formula  space group  system  functional  remark  computed band gap [eV]  observed
CaBPO5  P3221  -  mBEEF  -  6.6  -
Hf4AuCdC2  P-6m2  on the lattice of Hf4AuZnC2  TPSS  -  0.0  -
CoCrPd6  No. 123  -  DFT-r2SCAN  not the ground state  0.0  -
Ni2CrSe4  P-42m  -  M06-SX  -  0.0  -
KSbF6  Fm-3m  +0.5% uniaxial strain along [001]  HSE06@PBE  -  7.8  -
CP2Ru2Sr2  No. 12  -  MS-B86bl  -  0.0  -
Cl5K3Mn  No. 140  spin-restricted  DFT-HSE06  -  0.0  -
LaSmRh4Si4  Cmmm  -1% biaxial strain in the (010) plane  DFT-PBEsol  -  0.0  -
ordered SnS0.2Se0.8  No. 12  pressure: 1.5 GPa  DFT-PBEsol  -  0.0  -
Cu5MgSn  No. 123  -  DFT-PBEsol  -  0.0  -
CoMnZn2  No. 139  pressure: 3 GPa  DFT-HSE06  -  0.0  -
Y5Ge3  P63/mcm  at 1.5 GPa  DFT-r2SCAN  -  0.0  Y5Ge3 (P63/mcm) at ambient pressure: band gap = 0 eV (metallic, no gap)
YWN3  R3c  -  DD-RSH-CAM  -  2.3  -
Al12NbTiW2  No. 47  +1.5% axial strain along [100] at fixed cross-section  HSE03  -  0.0  -
Cd3S2Te4Zn3  No. 156  -  DFT-HSE06  -  0.9  -
KAlTe2  C2/c  -  r2SCAN+D3(BJ)  -  2.6  -
O5SiY2  No. 62  -  DFT-PBEsol  -  4.5  O5SiY2 (C2/c): optical gap = 6.69 eV (8 K)
N2ScTi  No. 123  -  DFT-HSE06  -  0.0  -
CoLu4O12Sc2  No. 1  -  r2SCAN+rVV10  -  0.0  -
ordered Y2S0.5Te2.5  No. 12  with the lattice vectors of Sc4STe5  HISS  -  0.0  -
O4Ru  No. 121  -  GW (G0W0@HSE06)  -  5.9  -
ordered CdMnS0.5Se1.5  No. 1  uniaxial strain ε = +2.4% along [001]  DFT-r2SCAN  -  1.7  -
Mg2GaVO6  R3  on the lattice of Mg2InVO6  DSH  -  4.5  -
BiInO2  No. 15  -  DFT-PBEsol  -  0.0  -